{"compound": "Rb4TlF5", "space_group": "I4", "method": "PET-MAD-S 1.6 (machine-learned potential)", "C44 [GPa]": 8.11, "ν_VRH": 0.316, "longitudinal acoustic velocity (polycrystalline average) [km s⁻¹]": 3.125, "isotropic aggregate V_S [km s⁻¹]": 1.621, "Debye temperature from elastic constants [K]": 192.5}
{"compound": "TiSi3C4", "space_group": "Amm2, #38", "system": "uniaxially strained by +1.5% along [010]", "method": "PET-OMAD-S (machine-learned potential)", "V/N [Å3/atom]": 11.1}
{"compound": "HfVS2Se2", "space_group": "C2/m, #12", "method": "HISS", "calculated energy band gap [eV]": 0.00}
{"compound": "GaAl3N4", "space_group": "R-3m", "system": "-1.5% uniaxial strain along [1-100]", "method": "BLYP+D3(BJ)", "calculated energy band gap [eV]": 3.02, "experimental value": "Al0.75Ga0.25N (alloy, wurtzite, P63mc): band gap = 5.25 eV (film, 300 K, deep-UV photoluminescence)"}